Co1 Se10 Ti5 (P-1)
functional: r2SCAN
calculated E_g: 0.0 eV

LiMnO2 (Pmmn)
functional: PBE0
calculated E_g: 4.2 eV

Hg2 La1 Mg5 (Immm)
functional: r2SCAN
calculated E_g: 0.0 eV

Bi4 Hg3 Sb2 (P-3m1)
functional: HSE06 with spin-orbit coupling
calculated E_g: 0.0 eV

clinocervantite (diantimony tetroxide)
functional: r2SCANh
calculated E_g: 3.6 eV
measured: SbO2 (phase not stated): optical gap 2.95 eV (UV spectroscopy)

Ra3RuO6 (C2/m)
functional: HSE06
calculated E_g: 1.2 eV

huntite (CaMg3(CO3)4)
functional: HSE06
calculated E_g: 7.0 eV

Na2Pb3S4 (C2/c)
functional: r2SCANh
calculated E_g: 2.3 eV

NaYO2 (sodium yttrium oxide) (C2/c)
functional: G0W0 with spin-orbit coupling
calculated E_g: 6.8 eV

Ni1 Rh2 Sr2 (Cmce)
functional: r2SCAN
calculated E_g: 0.0 eV

Bi1 Sb1 Te4 Tl2 (P2/m)
functional: HSE06
calculated E_g: 0.5 eV

HT-clinoenstatite magnesium metasilicate
functional: r2SCAN+rVV10
calculated E_g: 5.5 eV
measured: MgSiO3 (enstatite, Pbca): band gap 8.8 eV (300 K, normal-incidence specular reflectance)

Cu2ZnSiTeSe3 (Cm)
functional: DD-r2SCANH with spin-orbit coupling
calculated E_g: 1.3 eV

Ga1 In3 P4 (P-43m)
functional: GW (G0W0@HSE06)
calculated E_g: 1.8 eV
measured: In0.75Ga0.25P (P63mc): band gap 1.6 eV (nanostructure, 10 K, photoluminescence assigned to band-to-band emission)

P2 Pt1 Si3 (P1)
functional: HSE06
calculated E_g: 1.0 eV

Ba2LaSbO6 (R-3)
functional: HSE06
calculated E_g: 5.9 eV